Calculated properties

At the PBE level, orthorhombic gallium aluminum nitride (Ga₂AlN₃) (No. 44) shows an incompressibility of 178 GPa. According to PBE, rhombohedral indium chromium oxide (InCrO₃) (No. 161) (-1% biaxial strain in the (11-20) plane) has a magnetic moment of 0.60 Bohr magnetons per atom. According to LDA, rhombohedral Ga₃BSb₄ (No. 160) has a ΔHf of 0.12 eV per atom. At the SevenNet-0+D3(BJ) (machine-learned potential) level, γ-gallium selenide (No. 160) (+2% biaxial strain in the (0001) plane) shows a cell volume per atom of 25.5 Å³ per atom. Measurements on unstrained GaSe (P63/mmc) find a volume of 24.13 Å³/atom (diffraction). According to SevenNet-l3i5 (machine-learned potential), monoclinic ordered Na₀.₅Li₀.₅YS₂ (No. 8) has a lowest optical phonon frequency at Γ (imaginary shown as negative) of 91.54 cm⁻¹. At the LDA level, tetragonal ruthenium tungsten oxide (RuWO₅) (No. 107) shows a magnetic moment of 0.00 Bohr magnetons per atom. According to PBEsol, trigonal niobium chromium germanide (NbCrGe) (No. 156) has a cell volume per atom of 15.4 Å³ per atom. At the PET-MAD-S 1.6 (machine-learned potential) level, hexagonal Ba₂Au₂CS (No. 187) shows a cell volume per atom of 23.8 Å³ per atom. According to PBE, trigonal Ge₆O (No. 163) has an electronic DOS in a window of about ±0.4 eV centered on the Fermi energy of 0.416 states/eV per atom. According to HSE06@PBE, Al4PAs3 (Pmm2) (+2% biaxial strain in the (001) plane) has a calculated direct gap Eg,dir of 1.883 eV. At the PBE level, ZrWAlC (P-3m1) (P3m1 order with 17% unlike pairs) (remark: doubtful: it includes the strain energy of another functional's geometry) shows a ΔHf of -0.39 eV per atom. At the PBEsol level, orthorhombic MnPC (No. 25) (remark: doubtful: it includes the strain energy of another functional's geometry) shows a ΔHf of 0.53 eV per atom. At the PBEsol level, Heusler Ru₂FeSn (-1.2% biaxial strain in the (001) plane) shows a D_calc of 10.88 g/cc, an average nearest-neighbor distance ⟨dNN⟩ of 2.654 Å, a shortest Ru–neighbor distance in the first coordination shell of 2.654 Å, a longest center-to-vertex distance in the Ru coordination polyhedron of 2.654 Å and a relative change in the (001) interplanar spacing of 1.401 %. According to PBEsol, orthorhombic tridymite (SiO2) (C2221) has a length of lattice vector a of 5.001 Å, a b of 8.875 Å, a unit cell dimension c of 8.318 Å, a D_calc of 2.162 g/cc, an average nearest-neighbor distance ⟨dNN⟩ of 1.615 Å and a shortest Si–neighbor distance in the first coordination shell of 1.610 Å. In experiments on SiO2 (C2221), a = 5.034, b = 8.755, c = 8.212 Å (diffraction, on the paper's own axes) and the density is 2.26 g/cm³ (α-tridymite, natural mineral). At the LDA level, monoclinic ordered ZnGa₀.₅Al₁.₅O₄ (No. 8) (+3% uniaxial strain along [010]) shows an average electron effective mass of 0.30 m_0. According to PBE, monoclinic MnAl₁₂Pb₁₆ intermetallic (No. 8) has a magnetic moment of 0.11 Bohr magnetons per atom. At the PBE level, rock-salt titanium nitride (No. 225) shows a cell volume per atom of 9.6 Å³ per atom. Measurements on TiN (Fm-3m) find a volume of 9.49 Å³/atom (diffraction). At the PBEsol level, hexagonal BaAlGaO₃Cl₂ (No. 190) shows a harmonic average of the effective mass of holes over crystal directions of 0.882 m_0. According to r²SCAN, tetragonal strontium zinc germanide (SrZn₂Ge₂) (No. 139) (+2% uniaxial strain along [100], other dimensions held) has an average nearest-neighbor distance ⟨dNN⟩ of 2.728 Å, a shortest Zn–neighbor distance in the first coordination shell of 2.582 Å and a longest center-to-vertex distance in the Zn coordination polyhedron of 2.616 Å. According to AM05, Pb2InSbO6 (P4/mmm) (remark: doubtful) has a harmonic average of the effective mass of holes over crystal directions of 0.655 m_0. At the PBE level, monoclinic ordered In₀.₅Ga₁.₅O₃ (No. 8) (-1% uniaxial strain along [001]) shows a calculated direct gap Eg,dir of 1.302 eV. Experiment gives In0.5Ga1.5O3 (alloy, monoclinic beta-Ga2O3 type (dominant), C2/m) a band gap of 4.55 eV (film). At the PBE level, orthorhombic potassium tritelluride (No. 62) shows a cell volume per atom of 39.5 Å³ per atom. Experiment gives it a volume of 38.32 Å³/atom (diffraction). According to MACE-MPA-0 (machine-learned potential), trigonal Pb₃O₂S (No. 164) has a ΔHf of -0.84 eV per atom. At the rev-vdW-DF2 level, hexagonal Ga₂SbCl (No. 187) (at 1 GPa) shows a relative change in volume ΔV/V0 of -6.250 %.